Simulation summary

hexagonal MoSiC2(11-20) surface (P63mc), 7.8-Å-thick slab; DFT-PBE; surface energy: 1.82 J/m²
trigonal GaAlPSb(11-20) surface (P3m1), 6.1-Å-thick slab; DFT-PBEsol; electron affinity: 4.68 eV
rhombohedral Pt2STe (R3m), freestanding sheet, 2-layer stack; optB88-vdW; density of states within about 0.2 eV of the Fermi level: 0.530 states/eV per atom
trigonal Ge2PbC3 (P3m1), neutral antisite Pb on the Ge sublattice (site 2 of 2), 24 atoms/cell; DFT-r2SCAN; mean outward shift of the defect site's first shell of neighbours: 0.159 Å; largest shift of a host atom: 0.173 Å
tetragonal ScBSe3(100) surface (I-4m2), 7.2-Å-thick slab; PET-MAD-S 1.6 (machine-learned potential); surface energy: 0.32 J/m²
cubic SnSi3C4 (P-43m); PET-OMat-S (machine-learned potential); energy of formation: 0.08 eV per atom
orthorhombic Y2AlSi2 (Immm); PET-OMAD-S (machine-learned potential); volume: 19.8 Å³ per atom [measured: volume = 20.17 Å³/atom (diffraction)]
gray antimony (Sb); DFT-r2SCAN; density of states within about 0.4 eV of the Fermi level: 0.176 states/eV per atom
tetragonal TaNbRu2(110) surface (P4/mmm), 10.7-Å-thick slab; rVV10; work function: 4.78 eV
hexagonal tungsten disulfide (WS2) (P63/mmc), freestanding sheet, 2-layer stack; PBE+D3(BJ); ionization potential: 5.27 eV [measured: WS2 (R3m): ionisation energy = 5.74 eV (film, 1 layer)]
monoclinic Mg2CdZnO4 (Pm); WC; theoretical band gap: 1.38 eV
rhombohedral ScInGaAlSe6 (R3); DFT-PBE (remark: doubtful: it includes the strain energy of another functional's geometry); energy of mixing from In2GaAlSe6 and Sc2GaAlSe6 in the R3 structure: -0.128 meV/atom
PtNiSi2 (P4mm), (110) surface, 6.9 Å film; DFT-PBEsol; density of states within about 0.2 eV of the Fermi level: 0.256 states/eV per atom
fluorite-type scandium dihydride; DFT-PBEsol; density of states within about 0.4 eV of the Fermi level: 0.241 states/eV per atom
tetragonal TaTiC2 (P4/mmm), neutral antisite Ta on the Ti sublattice, 32 atoms/cell; DFT-PBE; density of states within about 0.4 eV of the Fermi level: 0.304 states/eV per atom
monoclinic CdMnCl4 (C2/m), freestanding sheet, 2-layer stack; rev-vdW-DF2; electron affinity: 4.70 eV